Fe6Ru (space group C2/m, #12), under uniaxial strain of +1.5% in the [010] direction / DFT (PBEsol) / magnetic moment per atom 2.03 μ_B/atom
CuMnSe2 (space group P3m1, #156) / DFT (PBEsol) / magnetic moment per atom 1.05 μ_B/atom
Cu3Mn2 (space group C2/m, #12) / PW91 / magnetic moment per atom 1.27 μ_B/atom
La5Co2Al2Sn (space group Cmcm) / DFT (PBE) / magnetic moment per atom 0.00 μ_B/atom
LiCu2VO3 (space group Pnnm) / PBE+U / magnetic moment per atom 0.00 μ_B/atom
CoFeO8Ti4 (space group F-43m, #216) / DFT (PBE) / magnetic moment per atom 0.27 μ_B/atom
Gd2TlSi3 (space group Fddd) / PBE+U / magnetic moment per atom 0.00 μ_B/atom
rock-salt CoH / WC / magnetic moment per atom 0.58 μ_B/atom
MnPS3 (space group C2/m, #12) / hybrid DFT (HSE06) (remark: not the ground state) / magnetic moment per atom 1.00 μ_B/atom
CoFeNiPt (space group Pmmm, #47), +1% isotropic strain within the (001) plane / DFT (PBE) / magnetic moment per atom 1.40 μ_B/atom; vs measured: unstrained Fe0.25Co0.25Ni0.25Pt0.25 (alloy, Fm-3m): saturation moment per atom 1.456 μB (50 K, isothermal magnetization curve)
NiWO4 (space group P2/c), -3.6% uniaxial strain along [001] / DFT (r2SCAN) / magnetic moment per atom 0.33 μ_B/atom
FeNbS4, 2D form / DFT-LDA (remark: not the ground state) / magnetic moment per atom 0.00 μ_B/atom
O6Pb2RuTi (space group I4/m, #87) / DFT (PBE) / magnetic moment per atom 0.20 μ_B/atom
Cu3Hf4O12Sn (space group Im-3, #204) / DFT-LDA / magnetic moment per atom 0.15 μ_B/atom
Ni2Pt (space group I4/mmm, #139), under uniaxial strain of +1.6% in the [110] direction / DFT (r2SCAN) / magnetic moment per atom 0.64 μ_B/atom
CoNi3 (space group Cmmm, #65) / DFT (PBEsol) / magnetic moment per atom 0.91 μ_B/atom; vs measured: CoNi3 (alloy, Fm-3m): saturation moment per atom 0.9625 μB (magnetic induction)